| Compound | Symmetry | System | Theory | Result | measured |
|---|---|---|---|---|---|
| tetragonal V5MoMn4 | P4/mmm | - | PBEsol | V/N 12.0 Å3/atom | - |
| monoclinic BaPbHfZrO6 | Cm | - | PBEsol | relative permittivity ε_r (electronic contribution, averaged over directions) 5.448; orientationally averaged refractive index in the long-wavelength limit 2.334 | - |
| rhombohedral Ag2Cu3Al2 | R3m | neutral missing Ag atom (next to 9 Ag and 3 Cu), 28 atoms/cell | r²SCAN | maximum host-atom displacement Δr_max 0.047 Å | - |
| BaNb2O6 | C2/m | - | HISS | calculated direct band gap 5.990 eV; directional harmonic mean hole mass ⟨1/m_h*⟩⁻¹ 1.340 m0 | BaNb2O6 (C2221): band gap = 3.84 eV (powder, diffuse reflectance) |